HSEsol gives Zn16Ge15Sb32Te (space group P-4) a computed band gap Eg of 0.00 eV.

r2SCAN predicts that LaIrO3 (space group Pnma) has a computed band gap Eg of 1.10 eV.

r2SCAN gives Sr2Nb7O10 (space group I4/mmm) a computed band gap Eg of 0.00 eV.

HSE06 gives MgNiIn4Al4F30 (space group P-1) a computed band gap Eg of 3.92 eV.

HSE06 gives InSb3Se6 (space group P21/m) a computed band gap Eg of 0.64 eV.

r2SCAN gives LaVO4 (space group I41/a) a computed band gap Eg of 3.51 eV. As measured, LaVO4 (P21/c) has an optical gap of 3.4 eV (roughly, from a Tauc plot that assumes an indirect gap, at room temperature, by diffuse reflectance, on a polycrystal).

HSE06 gives Na3SiTe3 (space group P21/c) a computed band gap Eg of 2.71 eV.

GW (G0W0@r²SCAN) gives Li7Ag2As3 (space group Cc) (start: r²SCAN) a computed band gap Eg of 1.39 eV.

r²SCAN+rVV10 gives NaCaMgCo2Ge2 (space group P4/nmm) a computed band gap Eg of 0.00 eV.

r2SCAN predicts that ScTcC2 (space group R3m) has a computed band gap Eg of 0.00 eV.

r²SCAN+rVV10 gives palladium dioxide (space group Pnma) a computed band gap Eg of 0.93 eV.

G0W0 with spin-orbit coupling gives ZrVReO8 (space group P21) a computed band gap Eg of 3.54 eV.

HSE06 gives ordered Ga0.25Al0.75N (space group Pmn21) a computed band gap Eg of 5.00 eV. As measured, Ga0.25Al0.75N (alloy, P63mc) has a band gap of 5.2 eV (film, doped, 295 K, photoluminescence).

HSE06 gives CsCoGaRuO6 (space group C2221) a computed band gap Eg of 2.52 eV.

HSE06 gives MoRe2As7 (space group I4/mmm) a computed band gap Eg of 1.31 eV.

HSE06 gives HgAl2S4 (space group I-42m) a computed band gap Eg of 3.04 eV.

HSE06 predicts that Ca2SnS4 (space group Pbam) has a computed band gap Eg of 1.68 eV. Experiment gives Ca2SnS4 (orthorhombic) a band gap of 2.32 eV.

r2SCAN predicts that W2SiSe6 (space group Aem2) has a computed band gap Eg of 1.62 eV.

HSE06 gives YPaO4 (space group R-3m) a computed band gap Eg of 4.95 eV.

HSE06 predicts that ZnTiNb2O8 (space group P-4m2) has a computed band gap Eg of 2.68 eV.

HSE06 predicts that Zn3Ga4Al3Ge3N13 (space group P63) has a computed band gap Eg of 3.33 eV.

r2SCAN predicts that SrCuAs (space group P213) has a computed band gap Eg of 0.94 eV.

HSE06 predicts that La23TcO24(SO)(O2)11 (space group Pm) has a computed band gap Eg of 2.54 eV.

HSE06 predicts that spinel Y2MgSe4 has a computed band gap Eg of 2.18 eV.

HSE06 gives Ba6Mo5O20(AsO4) (space group P-1) a computed band gap Eg of 1.73 eV.

G0W0 with spin-orbit coupling gives ordered Mg0.5Cd0.5S (space group P-4m2) a computed band gap Eg of 3.73 eV.

r2SCAN predicts that AlPO4-31 (space group R-3) has a computed band gap Eg of 6.45 eV. Experiment gives AlPO4 (phase not stated) an optical gap of 8.1 eV.

HSE06 predicts that strontium dialuminate (space group P63/m) has a computed band gap Eg of 6.29 eV. Experiment gives SrAl4O7 (C2/c) an optical gap of 5.11 eV (powder, doped with 15% Dy3+, combustion synthesis, UV absorption).

HSE06 gives paraelectric lithium niobate (space group R-3c) a computed band gap Eg of 3.97 eV. As measured, LiNbO3 (R3c) has an optical gap of 3.78 eV (single crystal, indirect, non-reduced crystal, optical absorption).

HSE06 gives Tl3AsO4 (space group P63) a computed band gap Eg of 3.55 eV.

HSE06 predicts that Cs4AuI3 (space group Im-3m) has a computed band gap Eg of 3.55 eV.

HSE06 gives Tl2Ge2S3 (space group R-3m) a computed band gap Eg of 0.11 eV.